First-principles data

formula  symmetry  method  shear modulus [GPa]  tensile modulus [GPa]  measured
Rb2GdYS4  R-3m  r2SCAN  28  71  -
monoclinic PbSn3O8  No. 3  r2SCAN+rVV10  77  204  -
monoclinic titanium(II) oxide  -  r2SCAN  122  305  -
cubic HfTiNbTc  No. 216  PBEsol  32  89  -
rhombohedral Ga2Ge2SeS  No. 160  r2SCAN+D4  24  60  -
tetragonal Ta2WMoN2  No. 99  r2SCAN  188  475  -
rhombohedral Hf2Co3InSn  No. 160  r2SCAN  83  205  -
tetragonal CaMgAg5  No. 119  r2SCAN  24  64  -
monoclinic LuS2  No. 14  r2SCAN  50  125  -
half-Heusler LiCaP  -  r2SCAN  21  54  -
monoclinic LiLu2AgMg8S12  No. 5  r2SCAN  49  120  -
rhombohedral Ra6TmAc(BO3)6  No. 148  r2SCAN  31  79  -
orthorhombic WPd2  No. 71  r2SCAN  115  301  -
tetragonal CuIn3P2Te2  No. 115  r2SCAN+rVV10  27  70  -
monoclinic TlCa2SbO6  No. 14  r2SCAN+rVV10  59  157  -
HfW2O8  C2/c  r2SCAN+rVV10  54  142  -
tetragonal Li6Ag3Sn  No. 123  r2SCAN  14  36  -
spinel tricobalt tetraoxide  -  r2SCAN+U  89  235  shear modulus = 83.7 GPa (polycrystal, 295 K, resonant ultrasound spectroscopy), Young's modulus = 219 GPa (polycrystal, 295 K, resonant ultrasound spectroscopy)
trigonal CaBeO2  No. 152  r2SCAN  86  216  -
orthorhombic CaTi2SnO6  No. 26  r2SCAN  44  119  -
monoclinic ScHf4Ir3Pt2Sn2Bi2Te  No. 8  r2SCAN  65  169  -
ScZr5Be2B10  Amm2  r2SCAN  210  474  -
hexagonal BaNbO3  No. 194  r2SCAN+rVV10  77  199  -
monoclinic scandium orthoaluminate  No. 12  r2SCAN  85  219  ScAlO3 (perovskite, Pnma): shear modulus = 140 GPa (isotropic aggregate)
BaCu2SnTe2Se2  P3121  r2SCAN+rVV10  21  54  -
D019 WIr3  P63/mmc  r2SCAN  211  534  -
tetragonal BaRhGeH  No. 129  r2SCAN  31  79  -
Sc3Cu3Sb4  I-43d  r2SCAN  47  120  -
orthorhombic CdAl2Te4  No. 25  r2SCAN+rVV10  15  40  -
hexagonal ScNb3O6  No. 182  r2SCAN  118  289  -
monoclinic ordered Zr0.5Ti0.5O2  No. 5  r2SCAN  44  122  Zr0.5Ti0.5O2 (alloy, Pbcn): Young's modulus = 161 GPa (impulse excitation on ceramics of several porosities)
monoclinic Mg8CuAg7Sb8  No. 5  r2SCAN+rVV10  19  52  -